Calculated properties

| Formula | Symmetry | System | Functional | Remark | Volume [Å3/atom] | experiment |
|---|---|---|---|---|---|---|
| La₃YLu₂O₉ | P3m1 | +1.5% uniaxial strain along [0001] | r²SCAN | - | 14.8 | - |
| α-CF₄ | C2/c | at 1 GPa | rVV10 | doubtful: two programs disagree under rVV10 | 11.6 | CF4 (C2/c) at ambient pressure: volume = 13.32 Å³/atom (diffraction) |